According to vdW-DF2, AlB2-type Ga2Ba [No. 191] has a ΔHf of -0.60 eV per atom. According to HSE12, tetragonal PtAg [No. 129] has a mean atomic volume of 16.2 Å3/atom. According to LAK, TiCu2Al [P4/mmm] has a mean atomic volume of 14.1 Å3/atom. When TiCu2Al (Fm-3m) is measured, the volume is 13.66 Å³/atom (diffraction). According to LMBJ, NaAgF2 [P21/m] (+2% uniaxial strain along [100], other dimensions held) has a theoretical energy gap of 3.72 eV. At the r2SCAN meta-GGA level, Nb3VS10 [Pm] (remark: doubtful: it includes the strain energy of another functional's geometry) shows an alloy formation enthalpy from the P21/m parent compounds V2S5 and Nb2S5 of 12.92 meV atom⁻¹. According to PET-OMat-S (machine-learned potential), BePbCd2S4 [I-42m] has a ΔHf of -0.64 eV per atom. According to r2SCAN meta-GGA, trigonal Ga3AsSb2 [No. 156] (at a pressure of 6 GPa) has a change in cell volume of -8.189 %. At the PET-OMAD-S (machine-learned potential) level, monoclinic GaAlS2Te [No. 9] shows a Voigt–Reuss–Hill shear modulus of 19.83 GPa, an aggregate Young's modulus Y (VRH) of 48.19 GPa, a maximum zone-centre phonon frequency ω_max of the modelled cell of 440.8 cm-1, an alloy formation enthalpy from the I41md parent compounds Ga2S2Te and Al2S2Te of -0.228 meV atom⁻¹, an isotropic Poisson ratio (VRH) of 0.215 and a speed of sound (longitudinal, polycrystalline) of 3.775 km s⁻¹. At the BEEF-vdW level, Mg2Zn3S5 [R3m] shows a mean atomic volume of 21.5 Å3/atom. At the SevenNet-0 (machine-learned potential) level, monoclinic AlCoSi [No. 11] shows a bulk modulus of 114 GPa. At the GGA-PBEsol level, monoclinic YIn3Sb2S6 [No. 8] shows a ΔHf of -0.66 eV per atom. According to SevenNet-l3i5+D3(BJ) (machine-learned potential), monoclinic V2TiBaO8 [No. 12] has a lowest zone-centre optic mode frequency (negative when imaginary) of 18.64 cm-1.